Benchmark for S2O5F2 (P-421c)

Volume. Calculations give 13.87 Å³/atom with r²SCAN+rVV10. In the lab it is 14.55 Å³/atom (diffraction).